At the MS-B86bl level, Zr2Nb2CN3 (Cmmm) shows a volume of 11.6 Å³ per atom. At the SevenNet-0 (machine-learned potential) level, MgAg3 (Pmmm) shows a lowest optical phonon at the zone centre (negative if imaginary) of 72.06 cm⁻¹. At the GGA-PBEsol level, ordered Mg0.4Zn0.6Se (R3m) shows an elastic Debye temperature of 252.3 K. At the HSE06 hybrid DFT level, HfCrSi2C4 (P3m1) (remark: doubtful) shows a calculated band gap of 0.38 eV. At the GGA-PBEsol level, NiZnAs (F-43m) shows an energy of formation of -0.25 eV per atom. According to AM05, InGa2SbN4 (R3m) has a density of states within about 0.2 eV of the Fermi level of 0.391 states/eV per atom. At the PET-MAD-S 1.6 (machine-learned potential) level, GaSbAs2 (R-3m) shows a lowest optical phonon at the zone centre (negative if imaginary) of -76.47 cm⁻¹. At the PET-OMAD-S+D3(BJ) (machine-learned potential) level, TaTe2H (R3m) shows a lowest optical phonon at the zone centre (negative if imaginary) of 112.5 cm⁻¹. At the vdW-DF2 level, RbCsMgBr2Cl2 (I4mm) shows a hole mass (harmonic mean over directions) of 1.998 m_e and an energy of mixing from RbCsMgCl4 and RbCsMgBr4 in the I4mm structure of -25.89 meV/atom. At the r2SCAN meta-GGA level, chalcopyrite LiInTe2 (+2.4% biaxial strain in the (110) plane) shows an energy relative to the unstrained cell of 5.758 meV/atom and a mean in-plane stress, positive in tension of 1.135 GPa. At the HSE06 hybrid DFT level, rhombohedral Bi (R-3m) (-1.5% uniaxial strain along [1-100]) shows a lowest optical phonon at the zone centre (negative if imaginary) of 92.94 cm⁻¹. According to r2SCAN+D3(BJ), SrIn2O4 (Pnma) (+1.6% biaxial strain in the (001) plane) has a mean electronic relative permittivity of 4.226 and a long-wavelength refractive index (mean over directions) of 2.056. At the GGA-PBEsol level, ordered SnSe0.5Te0.5 (Pmmn) shows a volume of 28.7 Å³ per atom. At the PET-OMat-S (machine-learned potential) level, ordered ZnS0.75Se0.25 (Pmn21) shows an energy of formation of -0.79 eV per atom. According to GGA-PBEsol, YPb2BiO6 (C2/m) (remark: doubtful) has a hole mass (harmonic mean over directions) of 1.328 m_e. At the GGA-PBEsol level, Heusler Ru2MnGa (Fm-3m) (remark: not the ground state; without LO-TO splitting) shows a top optical phonon of 245 cm⁻¹. At the BLYP level, CdHg5S2Se4 (P1) (+0.5% biaxial strain in the (001) plane) shows a calculated band gap of 0.00 eV. According to r2SCAN meta-GGA, ordered Ge0.25Si0.75 (Cc) (+1.5% uniaxial strain along [100]) has a lattice constant a of 9.635 Å, a lattice constant b of 6.701 Å, a lattice constant c of 6.759 Å, a density of 3.404 g/cm³, a mean distance to the nearest neighbour of 2.345 Å and a shortest distance from Si to its first shell of neighbours of 2.317 Å. According to r2SCAN meta-GGA, NbZn2Al (P4/mmm) has a resistivity times mean free path, ρλ (in the basal plane) of 17.89 10⁻¹⁶ Ω m² and a resistivity times mean free path, ρλ (along c) of 18.11 10⁻¹⁶ Ω m². At the HSE06 hybrid DFT level, Ba2Ga (I4/mmm) shows a bulk modulus of 15 GPa. At the r2SCAN meta-GGA level, CuInBi (P63mc) shows a volume of 23.8 Å³ per atom. According to rVV10, Hf2SnPtSe8 (P2/m) (+2.4% uniaxial strain along [100], other dimensions held) has a density of states within about 0.4 eV of the Fermi level of 0.288 states/eV per atom, an energy relative to the unstrained cell of 3.825 meV/atom and a uniaxial stress, positive in tension of 2.016 GPa. According to GAM, 2H delafossite AgAlO2 has a volume of 11.7 Å³ per atom. In the lab, it shows a volume of 11.09 Å³/atom (diffraction). At the HSE06 hybrid DFT level, BaSnF6 (Fm-3m) (+1.6% biaxial strain in the (001) plane) (remark: without LO-TO splitting) shows a top optical phonon of 590 cm⁻¹. At the WC level, ordered GaP0.25As0.75 (I-42m) shows a calculated smallest direct gap of 0.701 eV. Experiment gives GaP0.25As0.75 (alloy, F-43m) a band gap of 1.72 eV (film, photoluminescence). According to r2SCAN meta-GGA, MoPt2Co (P4/mmm) has a density of states within about 0.2 eV of the Fermi level of 0.555 states/eV per atom, a mean Fermi velocity of 4.850 10⁵ m/s, a spin polarisation near the Fermi level of -36.02 % and a largest spin moment on one atom of 2.215 μB. At the PET-OMAD-S+D3(BJ) (machine-learned potential) level, Ga5NP4 (R3m) shows a bulk modulus of 93 GPa. According to r2SCAN meta-GGA, MgNiZn (Imma) has an energy of formation of -0.25 eV per atom. According to r2SCAN+D3(BJ), V4Se4Br3Cl (Cm) (remark: doubtful) has a mean electron mass of 2.10 electron masses. According to PET-OMAD-S (machine-learned potential), InGa4Sb5 (R3m) (at 6 GPa) (remark: without LO-TO splitting) has a top optical phonon of 242 cm⁻¹. According to PBEsol+DMFT, Ni6TaSb (Cmmm) has a largest lasting moment of a d shell in the paramagnet of 0.059 μB, a largest instantaneous moment of a d shell of 1.000 μB and a mass enhancement of the quasiparticles of 1.304. At the DFT-LDA level, ordered Zn0.5Hg0.5PbS2 (P-42m) shows an energy of formation of -0.43 eV per atom.